DFT results

## Li3Sc3Ni2Sn3 (Imm2)
r²SCAN results
density: 5.59 g/cm³
cohesive energy: 3.80 eV/atom
states at Fermi level: 0.187 per eV per atom

## Ga3O3(PO4) (R3m)
r²SCAN results
shear modulus: 68 GPa
Young's modulus: 179 GPa

## Rb2I3Br3 (P2_1/m)
r2SCAN+rVV10 results
magnetic moment: 0.00 μB per atom

## tysonite LaF3 (P-3c1)
r²SCAN results
volume: 13.7 Å³ per atom
measured: volume 13.69 Å³/atom (diffraction)

## Cs4Sn3Br12 (R-3m)
r2SCAN+rVV10 results
density: 4.40 g/cm³
energy above competing phases: 15 meV/atom
cohesive energy: 3.04 eV/atom

## RbVI3 (P6_3/mmc)
r²SCAN results
largest atomic moment: 2.62 μB
magnetisation: 0.00 T
lead of parallel spins over the best other order: -74 meV per magnetic atom
measured: ordered moment 1.4 μB (for V, extrapolated to 0 K)

## Ti3NiBe3Al2 (P-62m)
r²SCAN results
density: 3.97 g/cm³
energy above competing phases: 120 meV/atom
cohesive energy: 4.43 eV/atom
states at Fermi level: 0.46 per eV per atom

## NaPS3 (P21/m)
r²SCAN results
volume: 24.1 Å³ per atom

## RbSiF5 (Pna21)
r²SCAN results
volume: 14.3 Å³ per atom

## InPS4 (I-4)
AFQMC on cohesion (against r2SCAN+rVV10) results
correction by AFQMC to the cohesive energy: -0.05 eV per atom

## AlAsO4 (I4_1md)
GGA-PBE results
shear modulus: 129.8 GPa
Young's modulus: 319 GPa

## RbKCoO3 (P2_1/m)
r2SCAN+U results
density: 3.40 g/cm³
energy above competing phases: 28 meV/atom

## ThMgCo4 (F-43m)
r²SCAN results
density: 9.14 g/cm³
cohesive energy: 4.43 eV/atom
states at Fermi level: 1.425 per eV per atom

## CsCr3Bi5 (Amm2)
r²SCAN results
magnetic moment: 0.00 μB per atom

## AcPaO4 (R-3m)
HSE results
computed least direct gap: 5.15 eV

## GeO2 (R32)
r²SCAN results
formation energy: -1.70 eV per atom
measured: GeO2 (amorphous): formation enthalpy -128.4 kcal/mol, or -1.856 eV/atom (298 K)

## Pb2HgO2Cl2 (C2/m)
HSE results
magnetic moment: 0.00 μB per atom

## NaThAu2Ge2 (P-3m1)
r²SCAN results
bulk modulus: 46 GPa

## ReFe3Si2 (P-3m1)
r²SCAN results
density: 9.59 g/cm³
cohesive energy: 5.32 eV/atom
states at Fermi level: 0.585 per eV per atom

## RbCuHfS3 (Cmcm)
r2SCAN+rVV10 results
magnetic moment: 0.00 μB per atom

## TiFeAs (I4/mmm)
r²SCAN results
remark: the magnetic order is undecided
largest atomic moment: 2.67 μB
magnetisation: 0.63 T
size of the spin polarisation at Fermi level: 8 %
lead of parallel spins over the best other order: 2.5 meV per magnetic atom

## TlGaO2 (Ima2)
r²SCAN results
volume: 15.7 Å³ per atom

## CeNiSb (P63/mmc)
r²SCAN results
formation energy: -0.90 eV per atom

## LuAc2WO6 (P21/c)
r2SCAN+U results
largest atomic moment: 1.49 μB
magnetisation: 0.00 T
lead of parallel spins over the best other order: -6.4 meV per magnetic atom